Calculated properties

With r2SCAN+D3(BJ)-ATM, we obtain for orthorhombic Al<sub>3</sub>VO<sub>4</sub>Cl<sub>4</sub> (Fmm2) (lattice parameters set to Sc<sub>3</sub>VO<sub>4</sub>Cl<sub>4</sub> values) a net magnetic moment μ of 0.17 Bohr magnetons per atom.
With DFT (PBEsol), we obtain for A15 V<sub>3</sub>Al a net magnetic moment μ of 0.14 Bohr magnetons per atom.
With DFT (LDA), we obtain for cubic CrPb<sub>4</sub> (Im-3m) (remark: not the ground state) a net magnetic moment μ of 0.63 Bohr magnetons per atom.
With PBEsol+SOC, we obtain for rhombohedral BaNi<sub>4</sub>O<sub>8</sub> (R-3m) a net magnetic moment μ of 0.15 Bohr magnetons per atom.
With rev-vdW-DF2, we obtain for Ni7Ag (Fm-3m) (on the lattice of Pd7Ag) a net magnetic moment μ of 0.57 Bohr magnetons per atom.
Calculations on orthorhombic W<sub>3</sub>Fe (Cmmm) with r2SCAN+rVV10 yield a net magnetic moment μ of 0.58 Bohr magnetons per atom.
Calculations on MnGe (P213) with DFT (LDA) yield a net magnetic moment μ of 1.06 Bohr magnetons per atom. Measurements on it find a saturation moment per atom of 0.95 μB (B20, in a saturating field, 5 K, approximate; field-induced technical saturation above about 13 T, helimagnet, magnetization curves).
With DFT (r2SCAN), we obtain for rhombohedral Co<sub>2</sub>Ge<sub>2</sub>STe<sub>3</sub> (R3m) (lattice parameters set to Sn<sub>2</sub>Ge<sub>2</sub>STe<sub>3</sub> values) a net magnetic moment μ of 0.18 Bohr magnetons per atom.
With DFT (PBEsol), we obtain for orthorhombic Ba<sub>2</sub>MnO<sub>3</sub> (Immm) a net magnetic moment μ of 0.54 Bohr magnetons per atom.
Calculations on ilmenite-type MnNiO<sub>3</sub> (biaxial ε<sub>∥</sub> = -3%, (0001) plane) with DFT (PBEsol) yield a net magnetic moment μ of 0.20 Bohr magnetons per atom. Measurements on unstrained MnNiO3 (R-3) find a saturation moment per atom of 0.152 μB (0 K).
Calculations on trigonal IrNiCu (P3m1) with PBEsol+SOC yield a net magnetic moment μ of 0.21 Bohr magnetons per atom.
With DFT (r2SCAN), we obtain for orthorhombic MnGa (Cmcm) (+1.2% shear deformation between [100] and [010]) a net magnetic moment μ of 1.68 Bohr magnetons per atom.
Calculations on tetragonal Co<sub>2</sub>Pd<sub>5</sub>Pt (I4/mmm) with optB86b-vdW yield a net magnetic moment μ of 0.77 Bohr magnetons per atom.
With optB88-vdW+U, we obtain for orthorhombic Gd<sub>2</sub>Mn<sub>2</sub>Si<sub>5</sub>Ge (Amm2) a net magnetic moment μ of 1.41 Bohr magnetons per atom.
With HISS, we obtain for tetragonal Fe<sub>5</sub>Ni (P4/mmm) (+3% [001] uniaxial strain) (remark: not the ground state; doubtful: the cell isn't fully relaxed) a net magnetic moment μ of 2.64 Bohr magnetons per atom.
With hybrid DFT (HSE06), we obtain for cubic CoW (Pm-3m) (remark: not the ground state) a net magnetic moment μ of 1.23 Bohr magnetons per atom.
With DFT (r2SCAN), we obtain for L10 MnPd (P4/mmm) (+3% uniaxial strain along [001], other dimensions held) a net magnetic moment μ of 0.00 Bohr magnetons per atom.
With WC, we obtain for LaCoCd5 (P4/mmm) (on the lattice of LaCoIn5) a net magnetic moment μ of 0.15 Bohr magnetons per atom.
Calculations on L10 NiFe (P4/mmm) (+1.5% biaxial strain in the (110) plane, other dimensions held) with HSE03 yield a net magnetic moment μ of 2.05 Bohr magnetons per atom. When unstrained Fe0.5Ni0.5 (alloy, Fm-3m) is measured, the saturation moment per atom is 1.65 μB (magnetisation).
Calculations on monoclinic LaIrCo<sub>2</sub> (C2/m) with DFT (PBEsol) (remark: doubtful: it relaxed to a cell whose proportions differ from the given one's by over 8%) yield a net magnetic moment μ of 0.46 Bohr magnetons per atom.
Calculations on cubic TaCo<sub>2</sub>Al (Fm-3m) (biaxial ε<sub>∥</sub> = -0.75%, (001) plane) with DFT (r2SCAN) yield a net magnetic moment μ of 0.50 Bohr magnetons per atom. Experiment gives unstrained TaCo2Al (Fm-3m) a saturation moment per atom of 0.375 μB.
With DFT (PBEsol), we obtain for orthorhombic Zr<sub>2</sub>VSi<sub>2</sub>Ge (Cmmm) a net magnetic moment μ of 0.12 Bohr magnetons per atom.
Calculations on orthorhombic CaCoOS (Cmc2<sub>1</sub>) (+3% shear deformation between [010] and [100]) with PBEsol+SOC yield a net magnetic moment μ of 0.00 Bohr magnetons per atom.
Calculations on cubic Co<sub>3</sub>PtN (Pm-3m) with r2SCAN+SOC yield a net magnetic moment μ of 1.11 Bohr magnetons per atom.